Computed values

| Compound | Symmetry | Case | Functional | Remark | Result | measured |
|---|---|---|---|---|---|---|
| 9R-barium ruthenium trioxide | - | - | r²SCAN | - | heat of formation -2.04 eV/atom | - |
| ThSi2-type uranium disilicide | - | - | vdW-DF2 | - | unit-cell parameter a 4.055 Å; c 14.547 Å | a = 3.98 Å (X-ray diffraction) |
| FeTe2O5Br | P2_1/c | - | r2SCANh | - | unit-cell parameter a 13.520 Å; b lattice parameter 6.610 Å; c 14.408 Å; beta 108.10 deg | - |
| CsYHgSe3 | Cmcm | r2SCAN+rVV10 optimized structure | DD-r2SCANH with spin-orbit coupling | - | calculated direct band gap 2.75 eV | band gap 2.54 eV (orthorhombic, single crystal, (001) face, measured on (001) crystal face) |
| MgFe2O4 | Imma | - | GGA-PBEsol | - | magnetization M 0.03 Bohr magnetons per atom | MgFe2O4 (spinel, Fd-3m): saturation moment per atom 0.157 μB (0 K) |
| gahnite (zinc aluminate) | - | - | rVV10 | - | B_0 190 GPa | bulk modulus 207 GPa (spinel, 298 K, isothermal, second-order Birch-Murnaghan fit, high-pressure X-ray diffraction) |
| zirconium(III) iodide | Pmmn | - | revPBE | it relaxed far from the starting structure | unit-cell parameter a 6.763 Å; b lattice parameter 17.097 Å; c 9.920 Å | a = 6.679, b = 12.594, c = 7.292 Å (293 K, diffraction, on the paper's own axes) |
| mercury dichloride | Pnma | - | SCAN | - | atomic volume 27.9 Å^3/atom | volume 27.37 Å³/atom (diffraction) |